Simulation summary

BaH2 (Pnma), (100) surface, 13.3 Å film by HSE06@PBE → calculated minimum direct energy gap 4.047 eV
ordered CuGa₀.₅Al₀.₅O₂ (P-3m1, trigonal) by PBE → calculated largest eigenvalue gap in the neighborhood of the Fermi level 1.386 eV, calculated occupied-unoccupied gap 1.386 eV [lab value: CuGa0.5Al0.5O2 (alloy, R-3m): band gap 2.84 eV (optical absorption)]
ordered ZrSi₀.₅Ge₀.₅O₄ (I-4, tetragonal) by PBEsol → density 5.631 g cm⁻³, mean nearest-neighbour (NN) spacing 1.790 Å, cell parameter a 4.805 Å, unit-cell parameter c 10.50 Å, mean Ge–neighbor distance (4 nearest neighbors) 1.772 Å, mean Si–neighbor distance (4 nearest neighbors) 1.668 Å
InBP2, (11-20) film, about 7 Å thick (on the ordered crystal's own axes) by r²SCAN → ionisation energy 5.0 eV
rock-salt AlN(001) surface, 14.2 Å film by LDA → ionisation energy 5.0 eV [lab value: AlN (P63mc): ionisation energy 9.5 eV (air-exposed epitaxial film, unchanged after sputter and anneal, synchrotron ARUPS)]
MnP-type PdSi (Pnma), neutral Pd vacancy, 32-atom cell by PBEsol → mean radial shift ⟨Δr⟩ of the defect's first neighbours (negative if inward) -0.087 Å, displacement d_max of the most displaced host atom 0.193 Å
Ge4SnSiN8 (Pm) by PBEsol → effective mass of electrons 0.27 m_e
GeNiPt (I-4m2, tetragonal), Zn dopant on a Ni site, 12.5% Zn by revPBE → near-Fermi-level density of states (DOS, window half-width ≈ 0.4 eV) 0.388 states/eV per atom
ordered Hf₀.₅Ti₀.₅N (P4/mmm, tetragonal), H dopant on a N site (next to 4 Hf and 2 Ti), under +2% of biaxial strain in the (001) plane, 1 in 16 by PBE → near-Fermi-level density of states (DOS, window half-width ≈ 0.4 eV) 0.420 states/eV per atom
CCr₂NNb₂ (P4mm, tetragonal) by PBEsol → cell parameter a 3.038 Å, unit-cell parameter c 7.217 Å
ordered GaSe₀.₅S₀.₅ (P6₃mc, hexagonal), As dopant on a S site, under -1.5% of biaxial strain in the (0001) plane, 1 in 8 by PET-OMat-S+D3(BJ) (machine-learned potential) → energy of substitution 1.8 eV
NbO₈V₃ (P2/m, monoclinic) by r²SCAN (remark: doubtful: it includes the strain energy of another functional's geometry) → formation energy per atom -2.8 eV per atom
HfS₈Sn₃ (P1, triclinic), neutral Hf interstitial, 48-atom cell by PBE+D3(BJ) → displacement d_max of the most displaced host atom 3.556 Å
MgSn2Ge3O6, sheet by HSE06 (remark: doubtful: it includes the strain energy of another functional's geometry) → mixing enthalpy ΔH_mix with respect to MgSn₅O₆ and MgGe₅O₆ in the same 2D structure 4.171 meV atom⁻¹
CHf₅N₅Zr (Cm, monoclinic) by PET-MAD-S 1.6 (machine-learned potential) → polycrystalline transverse sound velocity 3.394 km/s, Debye temperature from elastic constants 490.9 K
Pb₂PdSn₂ (P2/c, monoclinic) by PET-MAD-S 1.6 (machine-learned potential) → Hill shear modulus 14.54 GPa, polycrystalline Young's modulus (Hill) 39.63 GPa